First-principles data

- Ga$_4$GeSb$_2$Te in I$\bar{4}$2m, tetragonal, donors: 5, acceptors: 5, bias: 0.3: HSE06 with spin-orbit coupling computed minimum direct gap minus fundamental gap 0.00 eV, electron density-of-states effective mass on the n side 0.23 m_e
- CsSmMnSe3 in Cmcm: HSE (remark: 4f levels left out) computed E$_{gap}$ 2.92 eV
- LiYMo2O8 in P-1, (001) surface: r²SCAN ionization energy 8.01 eV
- Pd$_2$PtCu in Cmmm, orthorhombic: r²SCAN volumetric mass density 13.73 g/cm³, decomposition energy ΔE$_d$ (compound minus competing phases) -7 meV atom⁻¹, E$_{coh}$ 4.54 eV/atom, density of states at the Fermi energy 0.96 per eV per atom
- ordered Ge$_{0.125}$Si$_{0.875}$ in P$\bar{4}$3m, cubic: r²SCAN highest principal lattice thermal conductivity (LTC) at 300 K from an r2SCAN phonon BTE calculation 68.61 W/m·K, increase in κ$_L$ from natural abundance to isotopically pure at 300 K in r2SCAN 11.41 %
- Sc6NpO12 in R-3: r²SCAN bulk modulus B$_0$ 170 GPa
- PrMg$_2$Rh in Cmcm, orthorhombic: r²SCAN bulk modulus B$_0$ 62 GPa
- Ca4Bi2O in I4/mmm, gap: G0W0, wavelength: 365, period: 100, width: 30, height: 150: r2SCAN+rVV10 with the gap of G₀W₀@r2SCAN, with independent particles index of refraction of the film at 365 nm 3.63, film extinction coefficient at 365 nm 1.09
- 1T-titanium ditelluride in P$\bar{3}$m1, trigonal: r2SCAN+D4 bulk modulus B$_0$ 28 GPa; vs lab value: bulk modulus 28.6 GPa (1T, CdI2-type trigonal, powder, high-pressure synchrotron XRD)
- Ba$_2$BiInO$_6$ in Fm$\bar{3}$m, cubic: r2SCAN+rVV10 bulk modulus B$_0$ 137 GPa
- Mg$_2$Zr$_3$O$_8$ in P6$_3$mc, hexagonal: r2SCANh computed direct gap E$_g$^dir 5.61 eV, computed band gap with SOC 5.55 eV, volumetric mass density 4.61 g/cm³, decomposition energy ΔE$_d$ (compound minus competing phases) 145 meV atom⁻¹
- Li2PbGeS4 in I-42m: HSE computed direct gap E$_g$^dir 3.09 eV, computed band gap with SOC 2.14 eV; vs lab value: band gap 2.41 eV